Simulation summary

orthorhombic Si2TaTi (space group Pmm2, orthorhombic) by GGA-PBE (remark: doubtful: it includes the strain energy of another functional's geometry) => formation energy -0.39 eV/atom
hexagonal Ru3SiSnY (space group P-6m2, hexagonal), under biaxial strain of +3.6% in the (0001) plane by PBE+SOC => magnetic moment 0.00 μB/atom
hexagonal Fe2LiTl (space group P63/mmc, hexagonal) by GGA-PBEsol => density 9.001 g/cm³, mean distance to the nearest neighbour 2.544 Å, lattice constant a 4.216 Å, lattice constant c 7.741 Å, mean distance from the Fe site to its 11 nearest neighbours 2.661 Å
monoclinic AlIn3N2P2 (space group Cm, monoclinic) by GGA-PBE => density 4.920 g/cm³, mean distance to the nearest neighbour 2.175 Å, lattice constant a 13.08 Å, lattice constant b 7.565 Å, lattice constant c 7.654 Å, β of the conventional cell 124.7 °
tetragonal Co2FeNi (space group P4/mmm, tetragonal) by GGA-PBE => volume 11.1 Å³/atom
orthorhombic CdSe3TeZn3 (space group Pmm2, orthorhombic) by PET-OMAD-S+D3(BJ) (machine-learned potential) => shear modulus (Hill average) 22.48 GPa, Young's modulus (Hill average) 60.04 GPa
trigonal Mo2Nb (space group P-3m1, trigonal) by revPBE => volume 16.6 Å³/atom
cubic FeO3Y (space group Pm-3m, cubic), cell parameters taken from YAlO3 by r²SCAN => density of states within about 0.2 eV of the Fermi level 0.392 states/eV per atom, spin polarisation near the Fermi level -62.03 %, largest spin moment on one atom 2.444 μB
tetragonal CrO6W (space group P4/mmm, tetragonal) by r²SCAN (remark: doubtful: it includes the strain energy of another functional's geometry) => formation energy -1.67 eV/atom
WSTe (space group P3m1) by PBE+D3(BJ) => volume 20.5 Å³/atom
diamond cubic Sn by GGA-PBEsol => volume 34.7 Å³/atom [lab value: volume 34.19 Å³/atom (diffraction)]
monoclinic AuPd3Sn4 (space group C2/m, monoclinic) by PET-OMat-S (machine-learned potential) => lowest optical phonon at the zone centre (negative if imaginary) 51.38 cm⁻¹
InTe (space group R3m) by DFT-LDA => calculated band gap 0.16 eV [lab value: InTe (tetragonal TlSe-type, I4/mcm): band gap 0.4 eV (77 K, scanning tunnelling spectroscopy)]
monoclinic NbSe2Te2Zr (space group P2/m, monoclinic) by SevenNet-l3i5 (machine-learned potential) => lowest optical phonon at the zone centre (negative if imaginary) 35.78 cm⁻¹
fcc Co, ε_[111] = +1.5%, uniaxial by GGA-PBE => volume 11.0 Å³/atom [lab value: unstrained Co (Fm-3m): volume 11.13 Å³/atom (291 K, diffraction)]
Se2Ta, 2D sheet, cell parameters taken from TaS2 by GGA-PBE => work function 4.67 eV
Pt3Bi2 (space group P-3m1) by GGA-PBE => density 14.56 g/cm³, lattice constant c 6.479 Å, mean distance from the Pt site to its first shell of neighbours 2.960 Å
cubic Cd2MgO6Te (space group Fm-3m, cubic) by GGA-PBE => formation energy -1.23 eV/atom
cubic Li2MgPb (space group Fm-3m, cubic) by GGA-PBEsol => density of states within about 0.2 eV of the Fermi level 0.246 states/eV per atom, mean Fermi velocity 8.536 10⁵ m/s, shear modulus (Hill average) 20.23 GPa, Young's modulus (Hill average) 50.28 GPa, elastic constant C11 41.26 GPa, elastic constant C12 28.27 GPa
orthorhombic Cl2MgN2Ni (space group Amm2, orthorhombic) by rev-vdW-DF2 => density of states within about 0.2 eV of the Fermi level 0.369 states/eV per atom
rhombohedral Co3NiSi4 (space group R3, rhombohedral), ε_[0001] = +2.4%, uniaxial by AM05 => volume 10.8 Å³/atom
monoclinic S8Ti5 (space group C2/m, monoclinic), under biaxial strain of -1.2% in the (001) plane by TPSS => density of states within about 0.4 eV of the Fermi level 0.542 states/eV per atom
orthorhombic O3PbSn (space group Amm2, orthorhombic) by HSE03 => calculated band gap 1.98 eV [lab value: O3PbSn (Fd-3m): band gap 2.8 eV (powder, UV-vis diffuse reflectance)]
trigonal CdMg2O4Zn (space group P3m1, trigonal), under biaxial strain of -1% in the (11-20) plane by GGA-PBEsol => lowest optical phonon at the zone centre (negative if imaginary) 52.87 cm⁻¹
monoclinic GaInO3 (space group Cm, monoclinic), sheared by +2.25% between the [010] and [100] axes by AM05 (remark: doubtful) => hole mass (harmonic mean over directions) 3.810 m_e
rock-salt BrK by r²SCAN => volume 36.1 Å³/atom [lab value: volume 35.94 Å³/atom (diffraction)]
Ag3Sb (space group Pmm2), -1% uniaxial strain along [001] by DFT-LDA => density of states within about 0.2 eV of the Fermi level 0.292 states/eV per atom, mean Fermi velocity 9.255 10⁵ m/s
tetragonal B2NP (space group P-4m2, tetragonal), under biaxial strain of -2.4% in the (001) plane by GGA-PBEsol => energy relative to the unstrained cell 16.54 meV/atom, mean in-plane stress, positive in tension -13.10 GPa
tetragonal CCeMo2Si2 (space group P4/mmm, tetragonal), +1.5% equibiaxial strain in (110), other strain components zero by MACE-MPA-0 (machine-learned potential) => energy relative to the unstrained cell 8.345 meV/atom, mean in-plane stress, positive in tension 5.323 GPa
orthorhombic CSi7 (space group Amm2, orthorhombic), under biaxial strain of -1.2% in the (001) plane by PET-OMat-S (machine-learned potential) => volume 17.4 Å³/atom
CsCl-type RuSi (space group Pm-3m, cubic), under biaxial strain of -1.5% in the (110) plane by GGA-PBEsol => volume 12.1 Å³/atom
tetragonal AlIn5P6 (space group P-4m2, tetragonal), pressure: 3 GPa by SCAN => volume 23.6 Å³/atom